First-principles data

Compound	Space group	Case	Functional	Remark	Result	measured
zinc selenogallate (ZnGa2Se4)	#111	-	PET-OMat-S (machine-learned potential)	without LO-TO splitting	ω_max(Γ) 257 cm⁻¹	ZnGa2Se4 (alloy, I-42m): highest zone-centre phonon 265.3 cm⁻¹ (Raman)
HfRuIrAl	#216	-	DFT (PBEsol)	-	polycrystalline longitudinal sound velocity 5.390 km/s; speed of sound (shear waves, polycrystal) 3.007 km/s; Debye temperature from elastic wave velocities 404.0 K	-
KLiCdO2	#156	-	MS-PBEl	-	volume 15.2 Å^3/atom	-
BaO3	#41	at 10 GPa	optB88-vdW	-	volume 14.7 Å^3/atom	-
Ba3As2O8	#166	-	r2SCAN+D3(BJ)	-	volume 15.6 Å^3/atom	volume 15.63 Å³/atom (diffraction)
NbWSiC3	#156	(10-10) in-plane biaxial strain of -0.8%	hybrid DFT (HSE06)	-	calculated band gap 0.00 eV	-
osmium tetraoxide (OsO4)	#121	at 8 GPa	r2SCAN+D3(BJ)	without LO-TO splitting	ω_max(Γ) 1041 cm⁻¹	-
ordered AlSe0.5S0.5	#160	-	PBEsol+D3	-	lowest q = 0 optical phonon frequency ν_opt (minus sign if imaginary) 74.48 cm⁻¹	-